Computed values

rSCAN gives ZrTaNb$_{4}$N$_{6}$ [P3m1, no. 156] (at 20 GPa) an electronic density of states near the Fermi level (within about 0.4 eV) of 0.405 states/eV per atom. r2SCAN meta-GGA predicts that YFe$_{3}$ [R$\bar{3}$m, no. 166] has an electronic density of states near the Fermi level (within about 0.4 eV) of 0.866 states/eV per atom, a spin polarization near the Fermi level of -64.78 % and a largest local spin magnetic moment μ$_{spin}$ of 2.707 μB. As measured, YFe3 (R-3m) has an ordered moment of 1.77 μB (polycrystal, for Fe, 2 K, mean over Fe sites). RPBE gives MnGa$_{4}$ [Im$\bar{3}$m, no. 229] (remark: doubtful) an electronic density of states near the Fermi level (within about 0.4 eV) of 0.337 states/eV per atom. DFT (PBEsol) gives TaNb5C6 [P-6] (-1% biaxial strain in the (0001) plane) (remark: doubtful: the cells may differ in a second way, such as a distortion that only some of them made, so their differences needn't come from the stated change) an electronic density of states near the Fermi level (within about 0.4 eV) of 0.556 states/eV per atom, an elastic strain energy of 3.174 meV/atom and a mean in-plane stress (negative in compression) of -3.346 GPa.